Simulation summary

With PBE, we obtain for B20-type manganese monogermanide (ε_biax = -1.5% in the (001) plane) a near-Fermi-level density of states (DOS, window half-width ≈ 0.2 eV) of 0.433 states/eV per atom, a spin polarisation near the Fermi level of -19.27 % and a maximum spin magnetic moment on a single atom of 2.264 μ_B. In experiments on unstrained MnGe (B20 cubic, P213), the ordered moment is 1.83 μB (for Mn, 10 K, neutron powder diffraction).

With PBE, we obtain for cadmium tin arsenide (CdSnAs2) [R-3m, rhombohedral] a near-Fermi-level density of states (DOS, window half-width ≈ 0.2 eV) of 0.548 states/eV per atom and a mean Fermi speed of 7.748 10⁵ m/s.

With PBEsol, we obtain for PtAu [R-3m, rhombohedral] a near-Fermi-level density of states (DOS, window half-width ≈ 0.2 eV) of 0.591 states/eV per atom and a mean Fermi speed of 6.273 10⁵ m/s.

With LDA (VWN), we obtain for Ag2CuAl [P3m1] (at 2.5 GPa) a near-Fermi-level density of states (DOS, window half-width ≈ 0.2 eV) of 0.214 states/eV per atom and a mean Fermi speed of 9.773 10⁵ m/s.

Calculations on ZrPt3Si3Ge [Pm, monoclinic] (under an applied pressure of 12 GPa) with r²SCAN yield a near-Fermi-level density of states (DOS, window half-width ≈ 0.2 eV) of 0.357 states/eV per atom.

With LDA, we obtain for rocksalt vanadium nitride [Fm-3m, cubic] a near-Fermi-level density of states (DOS, window half-width ≈ 0.2 eV) of 0.833 states/eV per atom and a mean Fermi speed of 4.305 10⁵ m/s.

With PBEsol, we obtain for CSi3 [P-4m2, tetragonal] (strained +0.75% in shear between [100] and [001]) a near-Fermi-level density of states (DOS, window half-width ≈ 0.2 eV) of 0.147 states/eV per atom, a strain energy of 0.278 meV/atom and a shear stress of 0.814 GPa.

Calculations on Fe4Co [Fmmm, orthorhombic] with PBEsol (remark: doubtful) yield a near-Fermi-level density of states (DOS, window half-width ≈ 0.2 eV) of 1.004 states/eV per atom.